Task: estimate the r2SCAN meta-GGA result for Sn4PbHgTeSSe4 (Cmmm).
Answer: mean bond length at the Hg site for 6-fold coordination 3.035 Å

Q: What does r2SCAN meta-GGA give for the neutral P self-interstitial in AlGa3P4 (P-1) (periodic cell with 32 atoms)?
A: The max. displacement of host atoms is 0.555 Å.

Q: What does HISS give for a neutral Li monovacancy (site 2 of 2) in AlTlLi2Se4 (I-4) (periodic cell with 32 atoms)?
A: The computed largest spacing between adjacent energy levels near the Fermi level is 1.990 eV, the computed gap between the highest occupied and lowest unoccupied levels is 0.000 eV, the net spin magnetic moment per cell is 1 Bohr magnetons and the maximum local spin moment is 0.166 Bohr magnetons.

Task: estimate the HSE06 hybrid DFT result for a neutral Zr vacancy (site 1 of 2) in Zr4AsN2S (P-6m2) (32-atom cell, from the pure elements) (remark: doubtful: it includes the strain energy of another functional's geometry).
Answer: E_form 2.01 eV

Q: What does r2SCAN meta-GGA give for RhPO5 (C2/c)?
A: The N(E) within ~0.4 eV of E_F is 0.378 states/eV per atom, the DOS spin polarization near E_F is -27.88 % and the maximum local spin moment is 0.558 Bohr magnetons.

Q: What does r2SCAN meta-GGA give for Ta2SiGe3 (Amm2)?
A: The ρ is 10.72 g cm⁻³, the average distance from each atom to its closest neighbor is 2.734 Å, the a-axis length is 4.743 Å, the lattice constant b is 4.741 Å, the lattice constant c is 8.376 Å and the mean bond length at the Ge site for 10-fold coordination is 2.763 Å.

Task: estimate the HSEsol+SOC result for the (100) SnPtSe surface (Pca21) (6.3 Å thick).
Answer: computed E_gap 0.45 eV

Task: estimate the r2SCAN+D3(BJ) result for a neutral Se-on-Ga antisite (site 3 of 4) in Al4Ga4Se7S (P3m1) (periodic cell with 48 atoms).
Answer: net spin magnetic moment per cell 0.988 Bohr magnetons and maximum local spin moment 0.201 Bohr magnetons

Q: What does HSE06 hybrid DFT give for the (100) Cu2AuMg surface (I4/mmm) (7.7 Å thick)?
A: The computed E_gap is 0.00 eV.

Q: What does r2SCAN+SOC give for the (110) HgSn2S3 surface (I4/mmm) (11.5 Å thick)?
A: The valence band maximum below the vacuum level is 4.49 eV.

Task: estimate the mBEEF result for the (100) Ti2HfC surface (Cmmm) (11.4 Å thick).
Answer: electron work function 4.00 eV

Q: What does r2SCAN meta-GGA give for Fe substituting for Pd in TiPdNi4 (F-43m) (1 in 4)?
A: The N(E) within ~0.4 eV of E_F is 0.882 states/eV per atom, the DOS spin polarization near E_F is -38.42 %, the net spin magnetic moment per cell is 7.837 Bohr magnetons and the maximum local spin moment is 3.419 Bohr magnetons.

Task: estimate the r2SCAN meta-GGA result for the (110) RuPu surface (Pm-3m) (11.7 Å thick) (remark: doubtful: it includes the strain energy of another functional's geometry).
Answer: surface formation energy 1.28 J/m²

Task: estimate the PET-OMat-S (machine-learned potential) result for Sn2Pt (P21/c).
Answer: mean atomic volume 23.8 Å³ per atom
As measured, Sn2Pt (Fm-3m) has a volume of 22.25 Å³/atom (diffraction).

Q: What does r2SCAN meta-GGA give for Li incorporated on the Pd sublattice (site 2 of 3) in AgPd4La2Si3 (P-4m2) (on 1 of 16 sublattice sites)?
A: The N(E) within ~0.4 eV of E_F is 0.530 states/eV per atom.

Q: What does HSE06 hybrid DFT give for germanium(II) telluride (P212121)?
A: The computed E_gap is 0.77 eV.
In experiments on GeTe (amorphous), the optical gap is 0.7 eV (298 K, Tauc gap).

Task: estimate the HSE06 hybrid DFT result for the (010) NaHClBr surface (Cm) (4.4 Å thick).
Answer: surface formation energy 0.09 J/m²

Task: estimate the EAM (force field) result for Ni3Ag5 (Cmmm).
Answer: mean atomic volume 15.2 Å³ per atom

Task: estimate the HSE06+D3(BJ) result for In incorporated on the Zn sublattice (site 2 of 2) in ZnSbN (Cm) (on 1 of 10 sublattice sites) (remark: doubtful: the average over energy may be far from the value at the Fermi level itself, and can even change the other way).
Answer: N(E) within ~0.4 eV of E_F 0.131 states/eV per atom

Q: What does MACE-MPA-0 (machine-learned potential) give for the (11-20) CuRh3 surface (R-3m) (4.0 Å thick)?
A: The surface formation energy is 2.12 J/m².

Q: What does optPBE-vdW give for the (101) Zn2Hf3 surface (P4/mmm) (6.3 Å thick)?
A: The electron work function is 4.27 eV.

Task: estimate the HSE06 hybrid DFT result for the (100) surface of In3BiSe (P21/m) (19.5 Å film).
Answer: computed E_gap 0.00 eV

Q: What does DFT (PBEsol) give for the (010) Al4GaP4As surface (Cm) (3.9 Å thick)?
A: The valence band maximum below the vacuum level is 5.85 eV.

Task: estimate the SevenNet-l3i5 (machine-learned potential) result for a neutral S interstitial in HfZrCS (R3m) (28-atom cell, from the pure elements).
Answer: E_form 5.12 eV

Task: estimate the HSE06 hybrid DFT result for vanadium incorporated on the Ta sublattice in a sheet of tantalum carbosulfide (on 1 of 14 sublattice sites).
Answer: N(E) within ~0.4 eV of E_F 0.214 states/eV per atom

Q: What does r2SCAN meta-GGA give for AgPdSr2 (P4/mmm)?
A: The a-axis length is 3.776 Å, the lattice constant c is 7.683 Å, the ρ is 5.906 g cm⁻³, the average distance from each atom to its closest neighbor is 3.256 Å and the shortest interatomic contact is 3.222 Å.

Task: estimate the HSE06 hybrid DFT result for the (110) surface of Hf5Ru4Co (P4/mmm) (6.8 Å film) (remark: doubtful: it includes the strain energy of another functional's geometry).
Answer: surface formation energy 2.50 J/m²

Task: estimate the r2SCAN+rVV10 result for the (100) surface of Cs2OsO2Cl4 (I4/mmm) (10.8 Å film).
Answer: electron affinity 4.52 eV

Task: estimate the DFT (PBEsol) result for a (100)-oriented slab of Al3Mn (roughly 9 Å in thickness, outermost Al sites occupied by In).
Answer: magnetic moment per atom 0.16 μB/atom

Q: What does PBEsol+DMFT give for AlV2N (R-3m)?
A: The maximum long-time d-shell magnetic moment in the paramagnetic phase is 0.374 Bohr magnetons, the maximum equal-time d-shell moment is 1.852 Bohr magnetons and the effective mass enhancement is 1.415.

Task: estimate the r2SCAN meta-GGA result for a neutral vanadium monovacancy in Pt6VZr (P4/mmm) (periodic cell with 32 atoms).
Answer: average outward displacement of the defect's nearest neighbors 0.001 Å and max. displacement of host atoms 0.036 Å

Q: What does r2SCAN meta-GGA give for the (110) surface of IrCo2Al (P4/mmm) (9.2 Å film)?
A: The magnetic moment per atom is 1.02 μB/atom.